Calculated properties

rock-salt CaSe in Fm-3m, at 4 GPa; DFT (PBEsol); hole mass (harmonic mean over directions) 0.356 m_e; shear modulus (Hill average) 40.16 GPa; Young's modulus (Hill average) 100.7 GPa; elastic constant C11 159.5 GPa; elastic constant C12 22.65 GPa
CaIrSi$_{3}$ in I4mm, No. 107, constrained to the LaIrSi$_{3}$ lattice; DFT (PBE); calculated band gap 0.0 eV; vs experiment: unstrained CaIrSi3 (I4mm): band gap 0 eV (a metal, no gap)
2H-AlN, (0001) in-plane biaxial strain of +2%; RPBE+D3(BJ); hole mass (harmonic mean over directions) 0.653 m_e
MgO in Fm$\bar{3}$m, No. 225, 12 GPa; PET-OMat-S+D3(BJ) (machine-learned potential); volume 9 Å³ per atom; vs experiment: MgO (Fm-3m) at ambient pressure: volume 9.35 Å³/atom (300 K, diffraction)
ordered In$_{0.5}$Ga$_{0.5}$N in P$\bar{4}$m2, No. 115, +2.4% [001] uniaxial strain; DFT (PBEsol); volume 13 Å³ per atom
IrCuGa2 in P4/mmm; DFT (PBEsol); bulk modulus 174 GPa
hcp Hf; DFT (PBEsol); density of states within about 0.4 eV of the Fermi level 0.880 states/eV per atom; shear modulus (Hill average) 56.17 GPa; Young's modulus (Hill average) 144.9 GPa; elastic constant C11 189.2 GPa; elastic constant C12 76.39 GPa; elastic constant C13 74.28 GPa; vs experiment: shear modulus 56 GPa (hcp), Young's modulus 137 GPa (polycrystal, 298 K), C11 188.1 GPa (hexagonal, single crystal, 298 K), C12 77.2 GPa (single crystal, 300 K), C13 66.1 GPa (α, hcp, single crystal, 298 K, adiabatic)
B2 CsI; AM05; volume 48 Å³ per atom; vs experiment: volume 47.62 Å³/atom (diffraction)
TiW2 in I4/mmm; PBEsol+SOC; calculated band gap 0.0 eV
Cd$_{2}$LiP$_{2}$ in I4/mmm, No. 139; r²SCAN+rVV10; volume 21 Å³ per atom
Mg$_{2}$NNi$_{3}$ in R$\bar{3}$m, No. 166; DFT (r2SCAN); resistivity times mean free path, ρλ (in the basal plane) 14.64 10⁻¹⁶ Ω m²; resistivity times mean free path, ρλ (along c) 8.252 10⁻¹⁶ Ω m²; Poisson's ratio (Hill average) 0.333; longitudinal speed of sound in a polycrystal 6.092 km/s; transverse speed of sound in a polycrystal 3.047 km/s; elastic Debye temperature 451.2 K
F$_{6}$NaSb in Fm$\bar{3}$m, No. 225, +3% [111] uniaxial strain; HSE06@PBE; calculated smallest direct gap 7.693 eV